First-principles data

formula & space group & system & method & remark & calculated minimum direct band gap [eV] & measured \\
\hline
jeppeite (K$_2$Ti$_6$O$_{13}$) & - & - & r2SCANh & - & 4.29 & band gap 3.5 eV (powder) \\
InAlP2 & I-42d & on the r2SCAN structure & G0W0@r2SCAN, plus r2SCAN's shift by spin-orbit coupling & - & 2.55 & Al0.5In0.5P (alloy, F-43m): smallest direct gap 2.69 eV (film, 5 K) \\
vacancy-ordered double perovskite Cs$_2$SnBr$_6$ & - & - & rVV10 & - & 0.77 & - \\
CrOCl & Pmmn & - & r2SCANh & - & 3.06 & band gap 2.8 eV (bulk) \\
bixbyite Y$_2$O$_3$ & - & - & revPBE+D3 & - & 4.37 & band gap 5.6 eV (approximate value) \\
szomolnokite (FeSO$_4$·H$_2$O) & - & - & revPBE+D3 & D3 may have made this false & 0.61 & - \\
MnBr$_2$ & P$\bar{3}$m1 & - & BEEF-vdW & - & 2.34 & MnBr2 (P-3m1): band gap 5.1 eV (film, 2 layers, 1.7 K, scanning tunnelling spectroscopy) \\
CsInCl$_3$ & I4/m & - & HSE06+D3 & - & 2.82 & optical gap 3.0 eV (charge-ordered distorted double perovskite, 300 K, optical absorbance) \\
tetragonal scheelite BiVO$_4$ & I4$_1$/a & - & r2SCAN & - & 2.50 & - \\
3R-AgInO$_2$ & - & at the r²SCAN equilibrium geometry & B3LYP & - & 2.87 & smallest direct gap 3.0 eV (3-layer polytype, powder, diffuse reflectance) \\
pyrochlore Nd$_2$Zr$_2$O$_7$ & - & - & optB88-vdW & 4f levels left out & 3.59 & - \\
Cd$_{12}$Ge$_{17}$B$_8$O$_{58}$ & P$\bar{4}$ & - & SCAN & - & 2.72 & - \\
zinc-blende BP & F$\bar{4}$3m & at the r²SCAN equilibrium geometry & QSGW with the vertex & - & 4.61 & BP (F-43m): smallest direct gap 4.25 eV (film, photo- and electroreflectance) \\
GaCl$_3$ & C2/m & - & PBE0 & - & 6.60 & - \\
Eu$_2$W$_3$O$_{12}$ & C2/c & - & B3LYP & - & 3.08 & - \\
chalcopyrite ZnGeAs2 & I-42d & on the r2SCAN structure & HSE06 & - & 1.04 & band gap 1.15 eV (chalcopyrite, 300 K) \\
orthorhombic Sb$_2$Se$_3$ & Pnma & geometry: r2SCAN-rVV10 & CAM-B3LYP & - & 3.64 & smallest direct gap 1.17 eV (orthorhombic, 298 K) \\
BaB$_6$ & Pm$\bar{3}$m & - & r2SCAN0 & - & 1.12 & - \\
CsCuZrS$_3$ & Cmcm & at the r²SCAN equilibrium geometry & HSE06 & - & 1.52 & band gap 1.42 eV (diffuse reflectance) \\
TlHgCl3 & Pnma & on the r2SCAN+rVV10 structure & r2SCANh & - & 3.42 & band gap 2.74 eV (single crystal, 292 K, optical absorption edge) \\
rock-salt LiBr & Fm$\bar{3}$m & at the r²SCAN equilibrium geometry & DD-r2SCANH with spin-orbit coupling & - & 7.63 & band gap 7.9 eV \\
layered LiVO$_2$ & R$\bar{3}$m & - & r2SCAN & - & 0.72 & - \\
InGaO$_3$ II & - & at the r²SCAN equilibrium geometry & an optimally tuned hybrid with spin-orbit coupling & - & 4.21 & InGaO3 (β-Ga2O3 type, C2/m): band gap 3.3 eV (approximate) \\
α-CuN$_3$ & - & at the r²SCAN equilibrium geometry & B3LYP & - & 2.73 & band gap 4.17 eV \\
La2Ti2O7 & P21 & - & HSE06 & - & 4.59 & band gap 3.8 eV (monoclinic perovskite) \\
MgCr2O4 & Cmcm & - & r2SCAN0 & - & 5.74 & MgCr2O4 (Fd-3m): band gap 3.47 eV (nanostructure, UV-vis absorbance) \\
rock-salt KH & - & - & PBE & - & 3.44 & - \\
Ba$_3$Bi$_2$TeO$_9$ & P$\bar{3}$c1 & at the r²SCAN equilibrium geometry & G0W0@PBE & - & 3.55 & - \\
perovskite KCuF$_3$ & I4/mcm & - & r2SCANh & - & 3.28 & - \\
Ba$_2$GaSe$_4$ & P2$_1$/c & geometry: r2SCAN-rVV10 & r2SCAN with spin-orbit coupling & - & 1.30 & band gap 1.63 eV (UV/vis/NIR diffuse reflectance) \\
chalcostibite CuSbS$_2$ & - & geometry: r2SCAN-rVV10 & r2SCANh & - & 1.62 & smallest direct gap 1.41 eV (orthorhombic chalcostibite, powder, UV-VIS-NIR diffuse reflectance) \\
mullite-type Bi$_2$Ga$_4$O$_9$ & - & - & r2SCAN0 & - & 5.40 & band gap 2.75 eV (powder) \\